* Sc5Ga3 [Cmmm]: r²SCAN volume 20.4 Å³/atom
* Rb$_2$CoCl$_6$ [Fm$\bar{3}$m]: r²SCAN+U volume 26.4 Å³/atom
* La$_2$Os$_2$O$_{11}$ [I4/mmm]: r²SCAN volume 15.8 Å³/atom
* BaVO$_2$N [Cm]: r²SCAN+rVV10 volume 13.3 Å³/atom
* Sc$_2$SnF$_8$ [Cmcm]: r²SCAN+rVV10 volume 13.7 Å³/atom
* Cr3As [Pm-3n]: GGA-PBE volume 12.0 Å³/atom
* LiAg$_3$Ru$_2$O$_6$ [C2/m]: GGA-PBE volume 12.7 Å³/atom; vs experiment: volume = 12.36 Å³/atom (298 K, diffraction)
* Fe$_2$VBr$_6$ [C2/m]: r²SCAN+rVV10 volume 25.1 Å³/atom
* NaCaTiF$_6$ [P$\bar{3}$1c]: r²SCAN volume 14.0 Å³/atom
* PaCl4F [I4/m]: r²SCAN volume 30.7 Å³/atom
* Nb$_3$Ru$_3$Sb$_2$As [P3m1]: r²SCAN volume 18.8 Å³/atom
* Sc2TcO5 [C2/m]: HSE volume 11.4 Å³/atom
* LaFeCoSi$_2$ [I$\bar{4}$m2]: r²SCAN volume 16.4 Å³/atom
* Cs$_2$SiF$_6$ [Fm$\bar{3}$m]: r²SCAN0 volume 19.3 Å³/atom; vs experiment: volume = 19.52 Å³/atom (diffraction)
* BiHfTaO$_6$ [Pna2$_1$]: GGA-PBEsol volume 13.0 Å³/atom
* LiMgAlAs$_2$ [P$\bar{4}$m2]: r²SCAN volume 20.8 Å³/atom
* Nb$_2$MoB$_4$ [Immm]: r²SCAN volume 10.2 Å³/atom
* BiNbO$_4$ [Cc]: r²SCAN+U volume 14.1 Å³/atom; vs experiment: BiNbO4 (P-1): volume = 13.55 Å³/atom (diffraction)
* Cs$_3$CuO$_2$ [P2$_1$/m]: r²SCAN volume 28.1 Å³/atom
* BaCu2O2F2 [I41]: r²SCAN volume 14.2 Å³/atom
* NiPt$_3$ [C2/m]: GGA-PBEsol volume 14.0 Å³/atom
* LiFeF5 [C2/c]: r²SCAN+U volume 11.6 Å³/atom
* TmIr3B [Pm-3m]: GGA-PBE volume 14.8 Å³/atom
* bcc V: GGA-PBE volume 13.4 Å³/atom; vs experiment: volume = 13.82 Å³/atom (diffraction)
* AgYS$_2$ [Fd$\bar{3}$m]: r²SCAN volume 21.7 Å³/atom
* TiReB [Cmcm]: GGA-PBE volume 11.8 Å³/atom
* NaBiS$_2$ [I4$_1$/amd]: r²SCAN+rVV10 volume 23.0 Å³/atom
* RhO$_2$H [Pnnm]: r²SCAN+D4 volume 8.1 Å³/atom
* Li$_2$PbYbF$_6$ [Fm$\bar{3}$m]: HSE volume 11.2 Å³/atom
* YCu$_2$O$_4$ [I4$_1$/a]: r²SCAN volume 10.8 Å³/atom
* Na$_2$LiBO$_3$ [P2$_1$/m]: r²SCAN volume 10.8 Å³/atom
* RuSe$_2$ [Pa$\bar{3}$]: r²SCAN volume 17.7 Å³/atom; vs experiment: volume = 17.41 Å³/atom (diffraction)